Calculated properties

[DFT (r2SCAN)] Hf₆ZrTiN₂ (space group I4/mmm, no. 139): V/N = 17.9 Å3/atom
[DFT (r2SCAN)] HfTiAg (space group P4/nmm, no. 129): density of states within about 0.2 eV of the Fermi energy = 0.963 states/eV per atom, total energy with respect to the I4mm structure = 84.41 meV/atom
[PET-MAD-S 1.6 (machine-learned potential)] NaAgC₂N₂ (space group R3̄m, no. 166): lowest zone-center optical phonon frequency (negative if imaginary) = 58.84 1/cm
[PBE+U] Gd₁₀CoSnSb₄ (space group I422, no. 97): net magnetic moment μ = 4.92 μB/atom
[HSE06+D3] Ne (space group Im3̄m, no. 229), under 1.5 GPa pressure (remark: doubtful: two programs disagree under rVV10): unit-cell parameter a = 3.156 angstrom, nearest-neighbor distance averaged over all atoms = 2.733 angstrom, mean Ne-site bond distance (CN = 8) = 2.733 angstrom
[MACE-MPA-0 (machine-learned potential)] MnNi₅ (space group P6̄2m, no. 189), (0001)-plane biaxial strain: -2.25%: E_strain = 14.00 meV/atom, mean in-plane stress σ∥ (positive = tensile) = -9.508 GPa
[MN12-SX] C4H6Se4 (space group P21/c): theoretical band gap = 0.00 eV
[HSEsol] Sn₉Si₇ (space group P3m1, no. 156), under 2 GPa pressure: density of states within about 0.4 eV of the Fermi energy = 0.110 states/eV per atom
[DFT (PBEsol)] Hf3TiO8 (space group R-3m), at 4 GPa: electron effective mass = 2.21 m₀
[hybrid DFT (HSE06)] HfGeO₄ (space group I4₁/a, no. 88), (110) in-plane biaxial strain of +2.4%, no out-of-plane cell relaxation: theoretical band gap = 5.84 eV
[DFT (PBEsol)] Ge₅Si₅C₄ (space group R3m, no. 160), under 8 GPa pressure: V/N = 13.8 Å3/atom
[MACE-MPA-0 (machine-learned potential)] IrNi₅CuPd (space group Immm, no. 71): bulk elastic modulus = 209 GPa
[PET-OMat-S (machine-learned potential)] ScCu2Al3 (space group P6/mmm): lowest zone-center optical phonon frequency (negative if imaginary) = 51.34 1/cm
[DFT (r2SCAN)] ludlamite (H₈Fe₃P₂O₁₂): E_f = -1.54 eV atom⁻¹
[DFT (r2SCAN)] RuRh2In3 (space group I4/mmm), +1.5% biaxial strain in the (001) plane: unit-cell parameter a = 4.600 angstrom, unit-cell edge length c = 18.97 angstrom, ρ_calc = 10.78 g/cm^3, nearest-neighbor distance averaged over all atoms = 2.784 angstrom, min. Rh–1NN distance = 2.782 angstrom, longest Rh–neighbour distance in the first coordination sphere = 2.798 angstrom
[DFT (r2SCAN)] Gd₆GeTe₃Se₂ (space group C2/m, no. 12) (remark: not the ground state): density of states within about 0.4 eV of the Fermi energy = 0.600 states/eV per atom, electron spin polarization in an energy window around EF = -27.83 %, polycrystalline shear modulus in the Voigt-Reuss-Hill approximation = 36.60 GPa, E_Hill = 92.58 GPa, maximum local spin moment = 7.104 Bohr magnetons, Poisson's ratio (Hill) = 0.265
[DFT (PBEsol)] Y4Co3Zn (space group Pmm2), +0.5% biaxial strain in the (010) plane: density of states within about 0.2 eV of the Fermi energy = 1.037 states/eV per atom, electron spin polarization in an energy window around EF = -23.37 %, maximum local spin moment = 0.757 Bohr magnetons, E_strain = 0.205 meV/atom, mean in-plane stress σ∥ (positive = tensile) = 0.387 GPa
[DFT (PBEsol)] CdH2F4 (space group Fddd): Debye characteristic temperature from elastic data = 344.9 K
[DFT (PBEsol)] Ag₄CuAuBi₂Te₈ (space group I4̄m2, no. 119): density of states within about 0.4 eV of the Fermi energy = 0.550 states/eV per atom
[hybrid DFT (HSE06)] Sn₂BiScSe₂S₃ (space group Cm, no. 8), (001)-plane biaxial strain: +2.4%: theoretical lowest direct band-gap energy E_dir = 1.163 eV
[DFT (r2SCAN)] Y₃Sc₂SiTe₅ (space group C2/m, no. 12), (010)-plane biaxial strain: -0.8%: unit-cell parameter a = 13.43 angstrom, lattice parameter b = 6.012 angstrom, unit-cell edge length c = 8.422 angstrom, ρ_calc = 5.275 g/cm^3, nearest-neighbor distance averaged over all atoms = 2.895 angstrom, min. Si–1NN distance = 2.741 angstrom
[OFR2] Mg₂Mo₃O₈ (space group C2/m, no. 12): density of states within about 0.4 eV of the Fermi energy = 0.299 states/eV per atom
[PET-OMat-S (machine-learned potential)] UPtGe (space group P6̄2m, no. 189): V/N = 19.9 Å3/atom [observed: UPtGe (Imm2): volume = 19.36 Å³/atom (diffraction)]
[DFT (LDA)] MgGeP₂ (space group I4̄2d, no. 122), under 4.5 GPa pressure: V/N = 20.3 Å3/atom